DFT results

Compound & Symmetry & Theory & Result & experiment \\
\hline
CsClO₃ & R3m, #160 & hybrid DFT (HSE06) & calculated lowest direct bandgap 6.99 eV & - \\
Li₂MoO₃(TeO₃) & R3, #146 & hybrid DFT (HSE06) & calculated lowest direct bandgap 3.78 eV & - \\
WMoSe4 & P-6m2 & hybrid DFT (HSE06) & calculated lowest direct bandgap 1.69 eV & WMoSe4 (alloy, P63/mmc): smallest direct gap 1.56 eV (optical absorption at room temperature) \\
In₄SnS₄ & Pa3̄, #205 & hybrid DFT (HSE06) & calculated lowest direct bandgap 2.19 eV & - \\
TlSn₂SbS₄ & Cm, #8 & DFT (r2SCAN) & calculated lowest direct bandgap 1.15 eV & - \\
RbPtBr₃ & C2/m, #12 & hybrid DFT (HSE06) & calculated lowest direct bandgap 2.84 eV & - \\
Sn₃Se₂S₄ & P3̄m1, #164 & r²SCAN+rVV10 & calculated lowest direct bandgap 1.28 eV & - \\
NaCa₄Ta₃S₁₂ & I4̄2d, #122 & hybrid DFT (HSE06) & calculated lowest direct bandgap 3.31 eV & - \\
K₂VOF₅ & I4mm, #107 & hybrid DFT (HSE06) & calculated lowest direct bandgap 4.92 eV & - \\
Zn(OH)₂ & P3̄m1, #164 & hybrid DFT (HSE06) & calculated lowest direct bandgap 4.79 eV & - \\
Zr3N4 & R-3m & hybrid DFT (HSE06) & calculated lowest direct bandgap 2.06 eV & Zr3N4 (cubic (c-Zr3N4), I-43d): band gap 1.6 eV \\
HgSiF₆ & R3̄m, #166 & DFT (r2SCAN) & calculated lowest direct bandgap 2.57 eV & - \\
Ba₂HgWO₆ & I4̄2m, #121 & hybrid DFT (HSE06) & calculated lowest direct bandgap 3.89 eV; density ρ 6.66 g cm⁻³; decomposition energy ΔE_d (compound minus competing phases) 178 meV atom⁻¹ & - \\
CsGaS₂-mC16 & C2/c, #15 & hybrid DFT (HSE06) & calculated lowest direct bandgap 4.44 eV & - \\
Ga6S7 & P3m1 & DFT-PBEsol & calculated lowest direct bandgap 1.57 eV & - \\
VOBr & Pmmn, #59 & hybrid DFT (HSE06) & calculated lowest direct bandgap 2.95 eV & - \\
BeAl₂S₄ & I4̄, #82 & DFT (r2SCAN) & calculated lowest direct bandgap 3.42 eV & - \\
Rb₂MgTiO₄ & Cc, #9 & hybrid DFT (HSE06) & calculated lowest direct bandgap 5.58 eV & - \\
LiRaCl3 & R-3c & hybrid DFT (HSE06) & calculated lowest direct bandgap 6.19 eV & - \\
LiBC & P6₃/mmc, #194 & DFT (r2SCAN) & calculated lowest direct bandgap 1.61 eV & - \\
Ba₃SnO & P6₃/m, #176 & hybrid DFT (HSE06) & calculated lowest direct bandgap 0.78 eV; density ρ 5.47 g cm⁻³; decomposition energy ΔE_d (compound minus competing phases) 28 meV atom⁻¹ & - \\
anti-K2NiF4-type K₄OBr₂ & - & r²SCAN+rVV10 & calculated lowest direct bandgap 1.31 eV & - \\
Rb₂LiCl₃ & P4/nmm, #129 & hybrid DFT (HSE06) & calculated lowest direct bandgap 6.38 eV & - \\
Ta₂O₃F₄ & Cmcm, #63 & hybrid DFT (HSE06) & calculated lowest direct bandgap 4.76 eV; calculated electronic band gap E_g with SOC included 4.71 eV; density ρ 6.04 g cm⁻³ & - \\
Ra₂SnO₄ & I4/mmm, #139 & hybrid DFT (HSE06) & calculated lowest direct bandgap 4.30 eV; density ρ 8.70 g cm⁻³; decomposition energy ΔE_d (compound minus competing phases) -39 meV atom⁻¹ & - \\
Zr2Pd2InSb & I-42d & hybrid DFT (HSE06) & calculated lowest direct bandgap 0.66 eV & - \\
NbO₂Cl & P2₁/m, #11 & r²SCAN+D4 & calculated lowest direct bandgap 3.34 eV & - \\
AlPS4 & P222 & hybrid DFT (HSE06) & calculated lowest direct bandgap 3.72 eV & - \\
Zn₃TeO₆ & R3, #146 & hybrid DFT (HSE06) & calculated lowest direct bandgap 3.36 eV; density ρ 6.47 g cm⁻³; decomposition energy ΔE_d (compound minus competing phases) 41 meV atom⁻¹ & - \\
LiMgInTeO₆ & R3, #146 & hybrid DFT (HSE06) & calculated lowest direct bandgap 4.10 eV; density ρ 5.58 g cm⁻³; decomposition energy ΔE_d (compound minus competing phases) 26 meV atom⁻¹ & - \\
RaPb₂F₆ & I4/mmm, #139 & hybrid DFT (HSE06) & calculated lowest direct bandgap 5.99 eV; calculated electronic band gap E_g with SOC included 5.02 eV; density ρ 7.36 g cm⁻³; decomposition energy ΔE_d (compound minus competing phases) 15 meV atom⁻¹ & - \\
La₂MgGeO₆ & R3̄, #148 & hybrid DFT (HSE06) & calculated lowest direct bandgap 6.10 eV & - \\